First-principles data

formula; symmetry; system; experiment; theory; result
BaCaSn2O6; Fm-3m; -; -; DFT-PBEsol; refractive index difference n_e − n_o 0.000
Ru2Pt; Immm; neutral Pt-on-Ru antisite, 27-atom cell; -; DFT-PBE; near-Fermi-level density of states (DOS, window half-width ≈ 0.4 eV) 0.955 states/eV per atom
Co; Fm-3m; -; volume 11.13 Å³/atom (291 K, diffraction); MEAM (force field); average volume per atom 11.1 Å^3/atom
TiPdZn2; P4/mmm; (110) facet, 6.4 Å film; -; DFT-PBE; calculated band gap 0.00 eV
Hg2ZnTe3; Imm2; (010) facet, 20.6 Å film; -; PBEsol+D3; electron affinity χ 4.40 eV
HgSnSe3; P3m1; 2D sheet, 2 layers; -; PBE+D3(BJ); "mean nearest-neighbour (NN) spacing 2.722 Å; thickness between the outermost atoms 15.86 Å; average spacing between neighboring layers 9.296 Å"
Ga2AlAs2Sb; I-4m2; (100) surface, 6.3 Å film; -; DFT-PBEsol; electron affinity χ 4.81 eV
Sr3LaSi8; C222; -; -; MACE-MPA-0 (machine-learned potential); average volume per atom 22.3 Å^3/atom